Calculations on TiNb2TaN4 (space group P3m1, #156) with GGA-PBEsol yield a single-crystal elastic constant C33 of 810.0 GPa, a single-crystal elastic constant C44 of 188.5 GPa, a Poisson's ratio (Hill) of 0.232, an aggregate compressional wave velocity V_P of 8.038 km s⁻¹, a transverse sound velocity v_t of the polycrystalline aggregate of 4.748 km s⁻¹ and a Debye temperature from elastic constants of 718.0 K.

Calculations on pyrite-type titanium dioxide with HSE yield a calculated bandgap of 2.89 eV. In experiments on TiO2 (TiO2(B)), the band gap is 3.0 eV (n-type).

Calculations on TaCuO3 (space group R-3, #148) with HSE yield a calculated bandgap of 3.16 eV. Experimentally, TaCuO3 (R-3c) has a band gap of 2.23 eV (powder, diffuse reflectance).

With GGA-PBEsol, we obtain for SrHgF4 (space group P4/nmm) (2 + 2 superlattice) a calculated bandgap of 2.07 eV.

With GGA-PBEsol, we obtain for Al4FeNi3 (space group P4/mmm, #123) a V/N of 11.6 A^3/atom.

Calculations on WHf2Zr (space group P4/mmm, #123) (on the lattice of ZrTi2W) with HSE yield a calculated bandgap of 0.00 eV.

Calculations on ZnMg5S2Te4 (space group P3m1, #156) (+2.4% biaxial strain in the (0001) plane, other dimensions held) with TASK yield a calculated bandgap of 3.25 eV.

With HSE, we obtain for W3Ta2N5 (space group P-6m2, #187) a formation energy of -0.49 eV/atom.

With PET-OMAD-S (machine-learned potential), we obtain for defect chalcopyrite mercury indium selenide a V/N of 28.2 A^3/atom. Measurements on it find a volume of 28.00 Å³/atom (diffraction).

Calculations on Sn3PtS3Se5 (space group P3m1) with B3LYP yield a calculated minimum vertical band gap of 1.901 eV.

Calculations on Hg3AuPt2 (space group P4/mmm, #123) (at 3 GPa) with HSE yield a N(E) within ~0.2 eV of E_F of 0.234 states/eV per atom.

Calculations on VTl2F6 (space group Fm-3m, #225) (+0.8% uniaxial strain along [111]) with PBEsol+SOC (remark: doubtful: the average over energy may be far from the value at the Fermi level itself, and can even change the other way) yield a N(E) within ~0.2 eV of E_F of 0.866 states/eV per atom.

With HSE06+D3(BJ), we obtain for titanium monofluoride (TiF) (space group R-3m, #166) a N(E) within ~0.2 eV of E_F of 0.202 states/eV per atom and an avg. Fermi velocity v_F of 1.364 10⁵ m/s.

Calculations on Ca4N2ClI (space group R-3m, #166) (+2.4% biaxial strain in the (11-20) plane) with HSE yield a calculated minimum vertical band gap of 3.168 eV, an energy relative to the unstrained structure of 8.826 meV/atom and a ⟨σ_∥⟩ (tension positive) of 2.699 GPa.

With r²SCAN, we obtain for PbMgCs2Se4 (space group I-42m, #121) (on the lattice of Cs2MgPbTe4) (remark: without LO-TO splitting) a top zone-centre optical mode of 231 1/cm.

With GGA-PBEsol, we obtain for PbAlO3 (space group P-31m, #162) (-0.5% uniaxial strain along [11-20]) an energy relative to the unstrained structure of 0.189 meV/atom and a uniaxial stress (+ tensile, − compressive) of -0.804 GPa.

Calculations on PtMn3N antiperovskite with AM05 (remark: not the ground state) yield a calculated bandgap of 0.00 eV.

Calculations on Al2CuSe3Cl (space group Cm, #8) with B3PW91 yield a calculated bandgap of 2.83 eV.

Calculations on Al4ZnAs4S (space group R3m, #160) with r²SCAN (remark: without LO-TO splitting) yield a top zone-centre optical mode of 452 1/cm.

With r²SCAN, we obtain for Li2CaMgBr4Cl2 (space group P1) a V/N of 24.8 A^3/atom.

With HSE06+D3(BJ), we obtain for VNbMgO2F8 (space group Cm, #8) (+1.2% uniaxial strain along [100]) a V/N of 14.9 A^3/atom.

With PET-OMat-S (machine-learned potential), we obtain for Ga2GeTe (space group I-42d) (+2% biaxial strain in the (001) plane) an energy relative to the unstrained structure of 4.632 meV/atom and a ⟨σ_∥⟩ (tension positive) of 1.304 GPa.

With GGA-PBEsol, we obtain for Ag8SF6 (space group R-3, #148) (+1% biaxial strain in the (10-10) plane) a V/N of 15.6 A^3/atom.

With GGA-PBEsol, we obtain for In6N5As (space group P31m, #157) (remark: without LO-TO splitting) a top zone-centre optical mode of 554 1/cm.